Simulation summary

Cu4PbSiS4Se2 in Cm, -1.2% biaxial strain in the (001) plane by HISS (remark: doubtful) → theoretical smallest direct gap 0.300 eV
Na2Li2MgZnTe4 in Cm, No. 8, under uniaxial strain of +1.2% in the [010] direction by DFT-HSE06 → theoretical smallest direct gap 1.986 eV, directional harmonic mean hole mass ⟨1/mh*⟩⁻¹ 0.559 m_0, strain energy per atom 0.529 meV per atom, uniaxial stress σ (positive in tension) 0.514 GPa
Mg4HgPbSe4Te2 in Cm, +3% biaxial strain in the (010) plane by DD-RSH-CAM → theoretical smallest direct gap 2.216 eV
CrO2Cl2 in P2_1, No. 4, pressure: 1.5 GPa by HSE06+D3 → theoretical smallest direct gap 3.521 eV
ordered SrTe0.25Se0.75 in P4/mmm, No. 123 by CAM-B3LYP → theoretical smallest direct gap 5.572 eV
Mg2ZnBN3 in P6_3/mmc, No. 194 by DFT-HSE06 → theoretical smallest direct gap 2.091 eV
Na6AsPS8 in Pm, No. 6, under uniaxial strain of +2% in the [001] direction by DFT-HSE06 → theoretical smallest direct gap 3.418 eV
Cu4Cd2SiGeS8 in Amm2, No. 38 by HSE12s → theoretical smallest direct gap 2.155 eV
Sr2ScTaO6 in P4/mmm, No. 123, +1.5% uniaxial deformation along [001], cell otherwise fixed by DFT-r2SCAN → theoretical smallest direct gap 1.921 eV
La4Cu4O4SSe3 in P4mm, No. 99, under uniaxial strain of +1.6% in the [110] direction by DFT-HSE06 → theoretical smallest direct gap 2.704 eV, directional harmonic mean hole mass ⟨1/mh*⟩⁻¹ 0.636 m_0
ZrSnPt2Se8 in P1, No. 1 by rev-vdW-DF2 → theoretical smallest direct gap 0.704 eV
Rb2AgF5 in P4/mmm, No. 123 by DFT-HSE06 (remark: doubtful) → theoretical smallest direct gap 0.412 eV
Xe (xenon) in Im-3m, No. 229, pressure: 1.5 GPa by rVV10 → theoretical smallest direct gap 5.878 eV; vs observed: Xe (solid, Fm-3m) at ambient pressure: band gap = 9.3 eV (55 K)
Y3GaO6 in Cmc2_1, No. 36, +2.4% uniaxial deformation along [100], cell otherwise fixed by DFT-HSE06 → theoretical smallest direct gap 5.397 eV, strain energy per atom 6.301 meV per atom, uniaxial stress σ (positive in tension) 6.195 GPa; vs observed: unstrained Y3GaO6 (Cmc21): band gap = 5.49 eV (powder, UV-visible absorption)
In4NAs2Sb in P-4m2, No. 115 by r2SCAN0 (remark: doubtful: the k-mesh, or the interpolation on it, may be too coarse) → theoretical smallest direct gap 0.388 eV
WTeO6 in P6/mmm, No. 191, -1.2% (11-20) biaxial strain by PBE0@PBE → theoretical smallest direct gap 2.871 eV
C16H11ClO in P1, No. 1 by PBE0-1/3 → theoretical smallest direct gap 4.329 eV
Cu4P3S4 in P-1, No. 2, -0.8% (001) biaxial strain by B1WC → theoretical smallest direct gap 2.253 eV
Al3GaBP5 in Cm, No. 8, under uniaxial strain of +1% in the [001] direction by TASK → theoretical smallest direct gap 1.784 eV
Sc2TaNbO8 in Pnc2, No. 30, (001) plane strained biaxially by +2.4%, remaining dimensions unchanged by DFT-HSE06 → theoretical smallest direct gap 4.402 eV
HfPtO4 in I4_1md, No. 109 by vdW-DF-cx → theoretical smallest direct gap 1.063 eV
CuAg3Cd2Ge2S4Se4 in C2, No. 5 by SCAN0 → theoretical smallest direct gap 1.976 eV
SnTe (tin telluride) in Pnma, No. 62, under uniaxial strain of +1% in the [010] direction by DFT-HSE06 → theoretical smallest direct gap 0.909 eV; vs observed: unstrained SnTe (Fm-3m): band gap = 0.18 eV
NaSrHgBi in F-43m, No. 216, -1.5% (001) biaxial strain by HSE03 → theoretical smallest direct gap 0.497 eV